Calculations on the (111) face of alpha-Fe (film thickness 14.6 Å) with DFT (PBEsol) yield an E_vac − EF of 4.0 eV. Experiment gives the (111) surface of Fe (Im-3m) a work function of 4.81 eV ((111) face).
Calculations on the (001) face of B1 ZrN (film thickness 6.9 Å) with DFT (PBEsol) yield an E_vac − EF of 2.4 eV. Measurements on ZrN (Fm-3m) find a work function of 3.9 eV.
Calculations on the (010) face of Sn2GaY2As in Amm2, orthorhombic (film thickness 4.4 Å) with DFT (PBEsol) yield an E_vac − EF of 3.4 eV.
Calculations on the (100) face of PdTiSi2 in P2_1/m, monoclinic (film thickness 9.7 Å) with DFT (PBEsol) yield an E_vac − EF of 4.6 eV.
With DFT (PBE), we obtain for the (11-20) face of ZrHf2Lu in P-6m2, hexagonal (film thickness 4.8 Å) an E_vac − EF of 3.2 eV.
Calculations on the (11-20) surface of BeGePAs in R3m (5.6 Å film) with DFT-LDA yield an E_vac − EF of 5.5 eV.
Calculations on a (110)-oriented slab of Ni (roughly 7 Å in thickness, outermost Ni sites occupied by Pt) with DFT (PBE) yield an E_vac − EF of 5.2 eV.
With r2SCAN meta-GGA, we obtain for a (001)-oriented slab of PbS (roughly 15 Å in thickness, outermost Pb sites occupied by Cd) an E_vac − EF of 4.7 eV.
With DFT (PBEsol), we obtain for the (100) face of ordered W0.5Mo0.5 in Cmmm, orthorhombic (film thickness 7.9 Å) an E_vac − EF of 4.2 eV.
Calculations on a (100)-oriented slab of ordered PtGe0.5Si0.5 (approximately 7 Å thick, indexed in the ordered unit cell, with Sn on the outermost Ge sites) with DFT-LDA yield an E_vac − EF of 4.9 eV.
With RPBE, we obtain for the (10-10) face of α-Zr (film thickness 8.3 Å) an E_vac − EF of 4.3 eV. Experiment gives Zr (P63/mmc) a work function of 4.1 eV (thermionic emission).
Calculations on the (001) face of B1 TaC (film thickness 17.9 Å) with DFT (PBE) yield an E_vac − EF of 3.6 eV. In the lab, it shows a work function of 4.3 eV ((001) face, experiment quoted from Aizawa).
With DFT (PBEsol), we obtain for the (0001) face of TaGe2 in P6_222, hexagonal (film thickness 4.5 Å) an E_vac − EF of 4.4 eV.
Calculations on the (0001) face of Ga2InAu2 in P6_3/mmc, hexagonal (film thickness 12.8 Å) with DFT-LDA (remark: doubtful) yield an E_vac − EF of 4.3 eV.
Calculations on the (001) face of B20 AlPt in P2_13, cubic (film thickness 7.4 Å) with DFT (PBE) yield an E_vac − EF of 4.5 eV.
Calculations on the (11-20) face of NiFeMn in P3m1, trigonal (film thickness 4.9 Å) with DFT (PBEsol) (remark: doubtful) yield an E_vac − EF of 4.6 eV.